Computed values

In2CrAlO6 (R3)
functional: r2SCAN
bulk modulus: 195 GPa

YZr3Al8 (P3m1)
functional: PBEsol
energy of formation: -0.53 eV per atom

Zn3Se2Te (F222)
functional: PET-MAD-S 1.6 (machine-learned potential)
volume: 24.6 Å³ per atom

BaFe2Ga5 (C2/m)
functional: r2SCAN
net moment: 0.50 μB per atom

Au4CuGa (Cmmm)
functional: r2SCAN
energy of formation: -0.08 eV per atom

Y5Ir2Sb (I4/mcm)
functional: PBEsol
bulk modulus: 70 GPa

indium monobismuthide (InBi), (010) slab, around 8 Å in thickness, indices relative to the ordered structure's axes
functional: PBEsol
remark: doubtful
work function: 4.30 eV

TiPt8 (100) (I4/mmm), 12.4 Å slab
functional: PBEsol
surface energy: 2.52 J/m²

titania-II, point defect Re_Ti, substitution level 1/8
functional: LDA
net spin moment of the cell: 3 μB
largest spin moment on one atom: 1.953 μB

Sc2Pd3Au4 (C2/m)
functional: MGGAC
calculated band gap: 0.00 eV

Pd8Au (I4/mmm)
functional: HSEsol
calculated band gap: 0.00 eV

1T-platinum(IV) selenide, neutral point defect N_i, 27-atom supercell, Se-rich conditions
functional: rVV10
defect formation energy: 2.87 eV

hafnium disulphide (HfS2) (I41/amd)
functional: r2SCAN
calculated widest gap near the Fermi level: 0.800 eV
calculated gap between filled and empty levels: 0.800 eV
observed: HfS2 (1T layered, P-3m1): band gap 2.0 eV

Nb2MnSi2 (100) (P4/mbm), 9.5 Å slab
functional: r2SCAN
remark: not the ground state; doubtful
net moment: 0.62 μB per atom

WC-type zirconium monotelluride, point defect Cl_Te, substitution level 1/18
functional: HSE06
substitution energy: 1.16 eV

SnGeSe3 (P21/c)
functional: r2SCAN+rVV10
energy of formation: -0.37 eV per atom

In2GaTe2Se (100) (I4mm), 4.2 Å slab
functional: HSE06
remark: doubtful
work function: 4.97 eV

In2GaBSb4 (Pmm2), point defect Pb_In, substitution level 1/8
functional: PET-MAD-S 1.6 (machine-learned potential)
substitution energy: 0.87 eV

Ga6SbAs5 (10-10) (P31m), 12.1 Å slab
functional: HSE06@PBE
ionization potential: 5.23 eV

BaPtPdAl2 (Cmme)
functional: MACE-MPA-0 (machine-learned potential)
lowest optical phonon at the zone centre (negative if imaginary): 62.27 cm⁻¹

HfTi3Pt6Ni6 (Fmm2)
functional: r2SCAN
remark: doubtful: the average over energy may be far from the value at the Fermi level itself, and can even change the other way
density of states within about 0.4 eV of the Fermi level: 0.488 states/eV per atom

MgTiGa2 (P4/mmm), neutral point defect Ti_Ga, calculated in a cell of 32 atoms
functional: rev-vdW-DF2
density of states within about 0.4 eV of the Fermi level: 0.505 states/eV per atom

Sr2AsI, (11-20) slab, slab thickness of about 9 Å, indexed in the ordered cell, As atoms nearest the surface replaced with P
functional: BEEF-vdW
electron affinity: 2.72 eV

InAl2Sb3 (010) (Cc), 13.3 Å slab
functional: HISS+SOC
remark: doubtful: it includes the strain energy of another functional's geometry
surface energy: 0.59 J/m²